First-principles data

1. Hf1 N3 Sc2 in P-3m1, (10-12) face: the study of adsorption in HSE06 (starting from r2SCAN's structures) HSE06 ΔE_ads(O) -0.442 eV
2. Ca1 Ge2 Rh3 in P6/mmm, neutral vacancy on the rhodium sublattice, Rh-rich: r2SCAN E_f 1.67 eV
3. Cd1 Hg2 in I4/mmm: r2SCAN shear modulus 9 GPa, Young's modulus E 25 GPa
4. C1 F4 in C2/c: r2SCAN+rVV10 atomic volume 11.9 A^3/atom; vs experiment: volume = 13.32 Å³/atom (diffraction)
5. LiCo2P5O15 in Pc: r2SCAN+U (remark: the magnetic order is undecided) largest atomic magnetic moment 2.61 Bohr magnetons, volume magnetization μ0M 0.00 T, FM stabilisation energy against the most favourable competing order -1 meV per magnetic atom
6. Be4 Mg1 Te5 in P3m1: r2SCAN+rVV10 density 4.76 g/cm^3, decomposition energy ΔEd (compound minus competing phases) 59 meV/atom, cohesive energy 3.50 eV atom⁻¹
7. Cu2GaSe3 in Cc: r2SCAN+rVV10 computed electronic band gap 0.00 eV
8. Te2SeO7 in Pmn21: HSE06 computed smallest valence-to-conduction band separation at the same k-point 4.70 eV, computed band gap with SOC 4.48 eV